DFT results

Measurements on O2Ti (P42/mnm) find a volume of 10.38 Å³/atom (diffraction). Within PET-OMat-S (machine-learned potential), trigonal O2Ti (P3221) is found to have an atomic volume of 20.2 A^3/atom.

trigonal Cd2HgS2Se (P3m1) (+1.6% (0001) biaxial strain, out-of-plane dimension fixed) was studied in HSE06@PBE, where its calculated band-gap energy equals 0.90 eV.

Within PBE+D3(BJ), orthorhombic InSbTe4 (Cmmm) is found to have a N(E) within ~0.2 eV of EF of 0.903 states/eV per atom.

In the lab, CoFeNi (fcc, Fm-3m) shows a shear modulus of 62.1 GPa and a Young's modulus of 162.3 GPa (tensile test). Within PET-OMat-S (machine-learned potential), orthorhombic CoFeNi (Imm2) is found to have a VRH shear modulus G of 69.76 GPa and an isotropic Young's modulus in the Voigt–Reuss–Hill (VRH) scheme of 183.8 GPa.

Y3In2Al3N8 (Cm) (-2.4% biaxial strain in the (001) plane, other dimensions held) was studied in DFT-PBEsol, where its calculated band-gap energy equals 1.10 eV.

trigonal As2BiHf3Ru3 (P3) (+1.5% (0001) biaxial strain) was studied in DFT-PBEsol, where its N(E) within ~0.2 eV of EF equals 0.554 states/eV per atom, its strain energy equals 6.498 meV per atom and its half-trace of the in-plane stress tensor (compression negative) equals 3.755 GPa.

tetragonal ordered Ga0.2Sc0.8N (I4/m) was studied in PET-MAD-S 1.6 (machine-learned potential), where its second-order elastic constant C44 equals 161.4 GPa.

Within DFT-PBEsol, hexagonal MoN2V (P63/mmc) (remark: doubtful: it includes the strain energy of another functional's geometry) is found to have a formation energy per atom of -0.97 eV per atom.